Simulation summary

[r²SCAN] ordered PbSe0.5Te0.5 (C2/m): volume = 32.1 Å³/atom
[LDA (VWN)] YZrIr2Al (I-4m2): density of states within about 0.2 eV of the Fermi level = 0.753 states/eV per atom
[HISS] IrAgS2 (R3m): calculated band gap = 1.97 eV
[r2SCAN+rVV10] scheelite-type CaMoO4 (I41/a), -1% uniaxial strain along [001]: volume = 12.7 Å³/atom; vs experimental value: unstrained CaMoO4 (I41/a): volume = 12.98 Å³/atom (diffraction)
[HSE06] Ga2BAs2Sb (Imm2): calculated band gap = 1.35 eV
[SG4] Pd2P (Fm-3m): elastic Debye temperature = 296.6 K
[r²SCAN] AlSbO4 (P21/c): static dielectric constant = 11.0; vs experimental value: AlSbO4 (P42/mnm): static permittivity = 6.3 (ceramic, at 4 GHz)
[PBEsol+DMFT] NiLaGe (I41md): largest lasting moment of a d shell in the paramagnet = 0.073 μB, largest instantaneous moment of a d shell = 1.010 μB, mass enhancement of the quasiparticles = 1.184
[PET-OMat-S (machine-learned potential)] Ga2AuPt3Mg4 (C2): formation energy = -0.69 eV/atom
[r2SCAN-L] V2HfC2 (R-3m): density of states within about 0.2 eV of the Fermi level = 0.424 states/eV per atom
[r²SCAN] RbLi2Bi (Fm-3m): hole mass (harmonic mean over directions) = 0.189 m_e
[SOGGA] Al5Cu4Ru (P4/mmm): formation energy = -0.32 eV/atom
[optB86b-vdW] In2Ga4N4SbP (Cm): density of states within about 0.4 eV of the Fermi level = 0.205 states/eV per atom
[r²SCAN] TaHfSi (P4/nmm): lattice constant a = 3.803 Å, lattice constant c = 7.351 Å, density = 12.10 g/cm³, mean distance to the nearest neighbour = 2.719 Å, mean distance from Ta to its 8 nearest neighbours = 2.697 Å
[TPSS] CoTi2 (I4/mcm) (remark: doubtful: it includes the strain energy of another functional's geometry): formation energy = -0.25 eV/atom
[HSE06] ordered In0.75Al0.25P (Pmm2): volume = 24.3 Å³/atom
[GGA-PBEsol] ordered Ga0.25Al0.75Sb0.25As0.75 (R3m): hole mass (harmonic mean over directions) = 0.171 m_e, shear modulus (Hill average) = 37.19 GPa, Young's modulus (Hill average) = 93.97 GPa, elastic constant C11 = 123.2 GPa, elastic constant C12 = 41.50 GPa
[PET-OMat-S (machine-learned potential)] wurtzite GaAs (P63mc): mean lattice thermal conductivity at 300 K = 28.68 W/(m K), lattice thermal conductivity across the c axis at 300 K = 29.17 W/(m K), lattice thermal conductivity along the c axis at 300 K = 27.68 W/(m K), mean lattice thermal conductivity at 300 K with a single isotope of each element = 29.21 W/(m K); vs experimental value: GaAs (F-43m): thermal conductivity = 46 W/(m K) (typical value), thermal conductivity = 0.46 W/(cm K) (300 K); GaAs (zincblende, F-43m): thermal conductivity = 45.5 W/(m K) (300 K)
[r²SCAN] CaGa2Si2 (P-3m1): density of states within about 0.2 eV of the Fermi level = 0.149 states/eV per atom, Drude plasma energy (mean over directions) = 2.788 eV, Drude plasma energy (in the basal plane) = 2.958 eV, resistivity times mean free path, ρλ (mean over directions) = 40.99 10⁻¹⁶ Ω m², resistivity times mean free path, ρλ (in the basal plane) = 37.01 10⁻¹⁶ Ω m²
[r²SCAN] Ag4Mg2LaSr5 (I4/mmm): calculated band gap = 0.00 eV
[WC] Cu3IrMg4 (P4/mmm): calculated band gap = 0.00 eV
[GGA-PBEsol] Hf2Si3C4Ge (R3m), at 6 GPa: volume = 13.6 Å³/atom
[PET-OMat-S (machine-learned potential)] PbSnCu4S6 (Cm): shear modulus (Hill average) = 19.91 GPa, Young's modulus (Hill average) = 53.84 GPa, Poisson's ratio (Hill average) = 0.352, longitudinal speed of sound in a polycrystal = 4.140 km/s, transverse speed of sound in a polycrystal = 1.979 km/s, elastic Debye temperature = 240.1 K
[TPSS] B2 AlRh: volume = 13.3 Å³/atom
[PET-OMat-S (machine-learned potential)] Ag3Mg5 (Cmmm): volume = 19.3 Å³/atom
[GGA-PBEsol] spinel ZnGa2O4 (Fd-3m) (remark: without LO-TO splitting): highest zone-center phonon frequency = 682 cm-1; vs experimental value: highest zone-centre phonon = 714 cm⁻¹ (Raman)
[r²SCAN] SrSi (R-3m), on the lattice of SrAl: resistivity times mean free path, ρλ (along c) = 117.2 10⁻¹⁶ Ω m²
[PET-OMAD-S (machine-learned potential)] Mo5Nb2Ta (I4/mmm): formation energy = -0.11 eV/atom
[HSE06] Hf2SiC (P63/mmc) (remark: without LO-TO splitting): highest zone-center phonon frequency = 599 cm-1
[GGA-PBEsol] PbAg2SiS2Se2 (Fmm2): hole mass (harmonic mean over directions) = 0.546 m_e, shear modulus (Hill average) = 13.73 GPa, Young's modulus (Hill average) = 37.73 GPa, Poisson's ratio (Hill average) = 0.374, longitudinal speed of sound in a polycrystal = 3.419 km/s
[GW (G₀W₀@HSE06)] KCN (Pnma): calculated band gap = 9.52 eV
[GGA-PBEsol] SnCuLaS3 (P21/m), +2% equibiaxial strain in (001), other strain components zero: mean distance to the nearest neighbour = 2.469 Å, shortest distance from Cu to its first shell of neighbours = 2.315 Å, longest distance from Cu to its first shell of neighbours = 2.486 Å